First-principles data

Compound; Symmetry; System; Functional; Remark; Result; experiment
monoclinic CrS; -; -; MS2; -; spin moment of Cr 3.21 μB; ordered moment = 3.4 μB (monoclinic, for Cr, neutron diffraction)
Cs3As; P63cm; on the r2SCAN+rVV10 structure; G0W0@r2SCAN; -; computed band gap 0.8 eV; -
C14 Os2Y; -; -; RPBE; -; "lattice constant a 5.343 Å; lattice constant c 8.924 Å"; a = 5.307, c = 8.786 Å (MgZn2 type (C14))
Ir3La; R-3m, no. 166; -; PBE; -; volume 19 Å³ per atom; -
alpha-NiS; P63/mmc, no. 194; -; HSE06+D3; D3 may have made this false; spin moment of Ni 1.44 μB; ordered moment = 1.7 μB (hexagonal, for Ni, neutron diffraction)
Rb4GeP4Se12; Pca21, no. 29; -; r2SCANh; -; computed band gap 2.4 eV; Rb4GeP4Se12 (orthorhombic): band gap = 2.0 eV
α-SnSe; -; -; vdW-DF-cx; -; bulk modulus 37 GPa; bulk modulus = 31.1 GPa (alpha-SnSe, GeS type, orthorhombic Pnma, synchrotron powder XRD in DAC)
ZrB12; Fm-3m, no. 225; -; PBE0; -; lattice constant a 7.367 Å; a = 7.408 Å